We ran DFT (r2SCAN) on SrCa2Rh [Cmcm] and found that its field gradient Vzz (Sr) is 4.00 ×10²¹ V/m², its field gradient's asymmetry (Sr) is 0.11, its quadrupole coupling size (Sr) is 29.5 MHz, its highest NQR line (Sr) is 4.91 MHz, its field gradient Vzz (Ca) is 1.75 ×10²¹ V/m² and its field gradient's asymmetry (Ca) is 0.24.
When Cs3Tm2BiTe6 [C2/m] is calculated with r2SCAN+rVV10, the field gradient Vzz (Bi) is -8.23 ×10²¹ V/m², the field gradient's asymmetry (Bi) is 0.05, the quadrupole coupling size (Bi) is 84.0 MHz and the highest NQR line (Bi) is 14.0 MHz.
When La3TiP5 [P63/mcm] is calculated with DFT (r2SCAN), the field gradient Vzz (La) is -8.19 ×10²¹ V/m², the field gradient's asymmetry (La) is 0.70, the quadrupole coupling size (La) is 40.8 MHz, the highest NQR line (La) is 8.29 MHz, the field gradient Vzz (Ti) is -2.72 ×10²¹ V/m² and the field gradient's asymmetry (Ti) is 0.00.
When calcite-type strontium carbonate is calculated with DFT (r2SCAN), the field gradient Vzz (Sr) is -3.79 ×10²¹ V/m², the field gradient's asymmetry (Sr) is 0.00, the quadrupole coupling size (Sr) is 28.0 MHz, the highest NQR line (Sr) is 4.66 MHz, the field gradient Vzz (C) is 3.13 ×10²¹ V/m² and the field gradient's asymmetry (C) is 0.00. When SrCO3 (Pnma) is measured, the field gradient asymmetry is 0.16 (for Sr, by nuclear magnetic resonance, on a powder) and the quadrupole coupling is 8.4 MHz (for Sr, for ⁸⁷Sr, by nuclear magnetic resonance, on a powder).
We ran DFT (r2SCAN) on AgAu4ZnAl2 [R-3m] and found that its field gradient Vzz (Ag) is 0.81 ×10²¹ V/m², its field gradient's asymmetry (Ag) is 0.00, its field gradient Vzz (Zn) is -0.96 ×10²¹ V/m², its field gradient's asymmetry (Zn) is 0.00, its quadrupole coupling size (Zn) is 2.84 MHz and its highest NQR line (Zn) is 0.853 MHz.
We ran DFT (r2SCAN) on AgAu2 [Pnma] and found that its field gradient Vzz (Ag) is -1.14 ×10²¹ V/m² and its field gradient's asymmetry (Ag) is 0.24.
When TiAl3-type Pd3In is calculated with DFT (r2SCAN), the field gradient Vzz (In) is -1.64 ×10²¹ V/m², the field gradient's asymmetry (In) is 0.00, the quadrupole coupling size (In) is 30.6 MHz and the highest NQR line (In) is 5.11 MHz.
We ran DFT (r2SCAN) on MgNiSn3 [C2/m] and found that its field gradient Vzz (Mg) is -0.63 ×10²¹ V/m², its field gradient's asymmetry (Mg) is 0.39, its quadrupole coupling size (Mg) is 3.04 MHz, its highest NQR line (Mg) is 0.887 MHz, its field gradient Vzz (Ni) is -0.81 ×10²¹ V/m² and its field gradient's asymmetry (Ni) is 0.08.
When Pd3Sn2Se2 [R-3m] is calculated with DFT (r2SCAN), the field gradient Vzz (Se) is 5.33 ×10²¹ V/m² and the field gradient's asymmetry (Se) is 0.00.
When CaNiCuGe2 [I-4m2] is calculated with DFT (r2SCAN), the field gradient Vzz (Ca) is -0.22 ×10²¹ V/m², the field gradient's asymmetry (Ca) is 0.00, the quadrupole coupling size (Ca) is 0.214 MHz, the highest NQR line (Ca) is 0.046 MHz, the field gradient Vzz (Ni) is 0.28 ×10²¹ V/m² and the field gradient's asymmetry (Ni) is 0.00.
We ran DFT (r2SCAN) on BaTe2O6 [Cmcm] and found that its field gradient Vzz (Ba) is -9.14 ×10²¹ V/m², its field gradient's asymmetry (Ba) is 0.22, its quadrupole coupling size (Ba) is 52.1 MHz and its highest NQR line (Ba) is 26.3 MHz.
We ran DFT (r2SCAN) on La2RhPtSi4 [Amm2] and found that its field gradient Vzz (Rh) is -4.63 ×10²¹ V/m² and its field gradient's asymmetry (Rh) is 0.03.
When TmNi2Al3 [P6/mmm] is calculated with DFT (r2SCAN), the field gradient Vzz (Ni) is -1.33 ×10²¹ V/m², the field gradient's asymmetry (Ni) is 0.66, the quadrupole coupling size (Ni) is 5.20 MHz and the highest NQR line (Ni) is 2.78 MHz.
We ran DFT (r2SCAN) on LaGdO2Te [I4mm] and found that its field gradient Vzz (La) is 6.64 ×10²¹ V/m², its field gradient's asymmetry (La) is 0.00, its quadrupole coupling size (La) is 33.1 MHz, its highest NQR line (La) is 7.09 MHz, its field gradient Vzz (Gd) is 17.9 ×10²¹ V/m² and its field gradient's asymmetry (Gd) is 0.00.
When NbIrZn [Cmcm] is calculated with DFT (r2SCAN), the field gradient Vzz (Nb) is 4.49 ×10²¹ V/m², the field gradient's asymmetry (Nb) is 0.40, the quadrupole coupling size (Nb) is 34.8 MHz, the highest NQR line (Nb) is 5.72 MHz, the field gradient Vzz (Zn) is 8.66 ×10²¹ V/m² and the field gradient's asymmetry (Zn) is 0.04.
When Pd8SiTe2 [C2/m] is calculated with DFT (r2SCAN), the field gradient Vzz (Si) is -2.12 ×10²¹ V/m², the field gradient's asymmetry (Si) is 0.83, the field gradient Vzz (Te) is 5.04 ×10²¹ V/m² and the field gradient's asymmetry (Te) is 0.89.
When EuReN3 [C2/c] is calculated with DFT (r2SCAN), the field gradient Vzz (Re) is 11.1 ×10²¹ V/m², the field gradient's asymmetry (Re) is 0.66, the quadrupole coupling size (Re) is 520 MHz and the highest NQR line (Re) is 145 MHz.
We ran DFT (r2SCAN) on ScZn11Si [C2/m] and found that its field gradient Vzz (Sc) is 1.15 ×10²¹ V/m², its field gradient's asymmetry (Sc) is 0.21, its quadrupole coupling size (Sc) is 6.10 MHz, its highest NQR line (Sc) is 1.30 MHz, its field gradient Vzz (Si) is 0.62 ×10²¹ V/m² and its field gradient's asymmetry (Si) is 0.45.
When Cs2TlHCl6 [I4mm] is calculated with r2SCAN+rVV10, the field gradient Vzz (Cs) is -1.06 ×10²¹ V/m², the field gradient's asymmetry (Cs) is 0.01, the quadrupole coupling size (Cs) is 0.088 MHz, the highest NQR line (Cs) is 0.019 MHz, the field gradient Vzz (Tl) is 15.2 ×10²¹ V/m² and the field gradient's asymmetry (Tl) is 0.00.
When CsAgZrSe2S [P21/m] is calculated with r2SCAN+rVV10, the field gradient Vzz (Cs) is -7.21 ×10²¹ V/m², the field gradient's asymmetry (Cs) is 0.69, the quadrupole coupling size (Cs) is 0.598 MHz, the highest NQR line (Cs) is 0.122 MHz, the field gradient Vzz (Ag) is 1.18 ×10²¹ V/m² and the field gradient's asymmetry (Ag) is 0.21.
We ran DFT (r2SCAN) on AuZn8Ga2 [C2/m] and found that its field gradient Vzz (Ga) is 1.65 ×10²¹ V/m², its field gradient's asymmetry (Ga) is 0.57, its quadrupole coupling size (Ga) is 6.80 MHz and its highest NQR line (Ga) is 3.58 MHz.
We ran r2SCAN+rVV10 on NaTlGeCl4 [P21/m] and found that its field gradient Vzz (Ge) is -9.77 ×10²¹ V/m², its field gradient's asymmetry (Ge) is 0.21, its quadrupole coupling size (Ge) is 46.3 MHz and its highest NQR line (Ge) is 7.69 MHz.
When CaLaPS [R3m] is calculated with r2SCAN+rVV10, the field gradient Vzz (Ca) is 0.149 ×10²¹ V/m², the field gradient's asymmetry (Ca) is 0.00, the quadrupole coupling size (Ca) is 0.147 MHz, the highest NQR line (Ca) is 0.032 MHz, the field gradient Vzz (La) is 2.18 ×10²¹ V/m² and the field gradient's asymmetry (La) is 0.00.
We ran r2SCAN+rVV10 on C12H14ClNO2S [P-1] and found that its field gradient Vzz (N) is -7.08 ×10²¹ V/m², its field gradient's asymmetry (N) is 0.53, its quadrupole coupling size (N) is 3.50 MHz, its highest NQR line (N) is 3.09 MHz, its field gradient Vzz (S) is 19.6 ×10²¹ V/m² and its field gradient's asymmetry (S) is 0.97.
We ran r2SCAN+rVV10 on K2Pr4O2Cl9 [P21/m] and found that its field gradient Vzz (K) is 2.31 ×10²¹ V/m², its field gradient's asymmetry (K) is 0.50, its quadrupole coupling size (K) is 3.37 MHz, its highest NQR line (K) is 1.76 MHz, its field gradient Vzz (O) is 1.16 ×10²¹ V/m² and its field gradient's asymmetry (O) is 0.54.
When PtSbSe4 [C2/m] is calculated with r2SCAN+rVV10, the field gradient Vzz (Sb) is 5.52 ×10²¹ V/m², the field gradient's asymmetry (Sb) is 0.41, the quadrupole coupling size (Sb) is 72.5 MHz and the highest NQR line (Sb) is 21.1 MHz.
We ran DFT (r2SCAN) on TiCr2Co9 [R3m] and found that its field gradient Vzz (Ti) is -0.94 ×10²¹ V/m², its field gradient's asymmetry (Ti) is 0.00, its quadrupole coupling size (Ti) is 5.61 MHz and its highest NQR line (Ti) is 1.20 MHz.
We ran r2SCAN+rVV10 on C12H8CuIN2 [P-1] and found that its field gradient Vzz (Cu) is 6.13 ×10²¹ V/m², its field gradient's asymmetry (Cu) is 0.26, its quadrupole coupling size (Cu) is 32.6 MHz, its highest NQR line (Cu) is 16.5 MHz, its field gradient Vzz (I) is 33.0 ×10²¹ V/m² and its field gradient's asymmetry (I) is 0.32.
We ran DFT (r2SCAN) on Nb12Pt3In [Pmmm] and found that its field gradient Vzz (In) is -0.89 ×10²¹ V/m², its field gradient's asymmetry (In) is 0.28, its quadrupole coupling size (In) is 16.6 MHz and its highest NQR line (In) is 2.75 MHz.
When CrTi3(PO4)6 [R3] is calculated with DFT (r2SCAN), the field gradient Vzz (Cr) is 0.37 ×10²¹ V/m², the field gradient's asymmetry (Cr) is 0.00, the quadrupole coupling size (Cr) is 1.33 MHz and the highest NQR line (Cr) is 0.667 MHz.
We ran DFT (r2SCAN) on YPd14Au [P4/mmm] and found that its field gradient Vzz (Y) is -1.59 ×10²¹ V/m² and its field gradient's asymmetry (Y) is 0.00.
We ran DFT (r2SCAN) on RhCu2Al7 [P4/mnc] and found that its field gradient Vzz (Rh) is 0.92 ×10²¹ V/m², its field gradient's asymmetry (Rh) is 0.00, its field gradient Vzz (Cu) is -1.48 ×10²¹ V/m², its field gradient's asymmetry (Cu) is 0.09, its quadrupole coupling size (Cu) is 7.86 MHz and its highest NQR line (Cu) is 3.94 MHz.